compound  space group  system  method  result  experiment
orthorhombic B5GaN3P3  No. 38  -  PET-OMat-S+D3(BJ) (machine-learned potential)  formation energy -0.08 eV/atom  -
hexagonal HgS (mercury sulfide)  No. 186  +1.5% biaxial strain parallel to (0001)  PBEsol  volume 25.9 Å³/atom  unstrained HgS (F-43m): volume 25.05 Å³/atom (diffraction)